Simulation summary

MoGeSi (I4mm, tetragonal) / LDA / electronic density of states near the Fermi level (within about 0.2 eV): 0.117 states/eV per atom / Voigt–Reuss–Hill shear modulus: 172.9 GPa / Young's modulus (Voigt–Reuss–Hill average): 404.4 GPa / elastic stiffness coefficient c11: 395.5 GPa / elastic stiffness coefficient c12: 112.5 GPa / elastic stiffness coefficient c13: 93.55 GPa
nickel germanide (010) surface (Pmmn, orthorhombic), 5.0 Å thick / r2SCAN / work function Φ: 4.4 eV
WMo2Si6 (001) surface (C222, orthorhombic), 6.5 Å thick / LDA / work function Φ: 4.5 eV
SnSb2Te4 (R-3m, rhombohedral) / r2SCAN (remark: doubtful: it includes the strain energy of another functional's geometry) / formation enthalpy: -0.2 eV atom⁻¹ [experiment: formation enthalpy = -143.6 kJ/mol (298 K, EMF measurements)]
antifluorite Rb2Se (Fm-3m), (111) surface, 13.8 Å film / PBEsol / γ_surf: 0.2 J m-2
open-framework Si (Si24) (Cmcm), (001) surface, 6.4 Å film, hydrogen-capped / PBE / computed lowest direct bandgap: 0.784 eV [experiment: bulk Si (Cmcm): smallest direct gap = 1.39 eV (powder, optical absorption edge)]
delta′-dititanium nitride (101) surface, 11.2 Å thick / PBEsol / N(E_F): 0.792 states/eV per atom
In3As2Sb (P3m1, trigonal), neutral As vacancy (V(As)) (site 1 of 4), 36-site supercell, all Δμ = 0 relative to the elemental phases / PBEsol / defect formation energy: 2.3 eV
aluminum sulfide (0001) surface (R-3c, rhombohedral), 5.4 Å thick / WC / EA: 4.2 eV
NbSSe (P-3m1, trigonal), As replacing Se (As(Se)), on 1 of 8 sublattice sites / optB86b-vdW / electronic density of states near the Fermi level (within about 0.4 eV): 0.728 states/eV per atom
Cu8O2SeS (F-43m, cubic) / LDA+U / electron effective mass: 0.46 m0
CoNiGeSi (P2_1/m, monoclinic) / PBEsol / closest atom–atom distance: 2.277 angstrom
AlB2-type YB2 (P6/mmm) / r2SCAN / unit-cell parameter a: 3.299 angstrom / unit-cell parameter c: 3.866 angstrom / ρ_calc: 5.038 g/cc / average nearest-neighbor distance: 2.174 angstrom / average distance d_avg from Y to the 12 nearest atoms: 2.714 angstrom [experiment: a = 3.304, c = 3.846 Å (AlB2 type), density = 5.05 g/cm³ (AlB2 type, calculated from lattice parameters)]
TiNbAl6 (C2/m), (010) surface, 5.8 Å film / r2SCAN / electronic density of states near the Fermi level (within about 0.2 eV): 0.706 states/eV per atom
Co2GeSi (P21), (001) surface, 9.0 Å film / r2SCAN (remark: doubtful: it includes the strain energy of another functional's geometry) / γ_surf: 2.0 J m-2
Al2AsSb (R3m), (11-20) surface, 10.6 Å film / PBE / EA: 4.4 eV
MgZn3I8 (P-3m1, trigonal) / LDA / elastic stiffness coefficient c33: 43.40 GPa / elastic stiffness coefficient c44: 11.38 GPa / largest normal-mode wavenumber at the simulation cell's Brillouin-zone center: 250.1 cm^-1 / energy relative to the composition-weighted average of MgI2 and ZnI2 in their P-3m1 forms: 5.063 meV per atom / Voigt-Reuss-Hill Poisson ratio ν_VRH: 0.286
4H-silicon carbide (P6_3mc, hexagonal), P replacing C (P(C)) (site 1 of 2), doped at 1 in 16, biaxially strained by -1.6% in the (0001) plane / PBEsol / unit-cell parameter a: 3.030 angstrom / unit-cell parameter c: 10.30 angstrom / average nearest-neighbor distance at the 4-coordinate dopant site: 2.136 angstrom / relative change in volume per atom: 1.783 %
indium antimonide (P3m1, trigonal), neutral In antisite on the Sb site (In(Sb)), periodic cell with 36 atoms / B3LYP (remark: doubtful) / net spin magnetic moment per cell: 0.000 Bohr magnetons
Mn2IrCoGe2 (P-6m2), Ru substituting for Ir, 1 in 6 / RPBE / electronic density of states near the Fermi level (within about 0.4 eV): 0.700 states/eV per atom / spin polarization near the Fermi level: -7.93 % / net spin magnetic moment per cell: 37.96 Bohr magnetons / max. atomic spin moment m_s: 2.922 Bohr magnetons
MnFe2Co2 (Immm, orthorhombic) / PET-OMat-S (machine-learned potential) / incompressibility: 94 GPa
Hg3Zn3S5Se (P3m1, trigonal), In replacing Zn (In(Zn)) (site 3 of 3), on 1 of 9 sublattice sites / PBEsol / substitution energy: 1.0 eV
LiNbS3 (11-20) surface (R3c, rhombohedral), 9.5 Å thick / PBE / γ_surf: 0.2 J m-2
NaCrF4 (P2/m, monoclinic) / PBEsol / magnetic moment: 0.5 μB/atom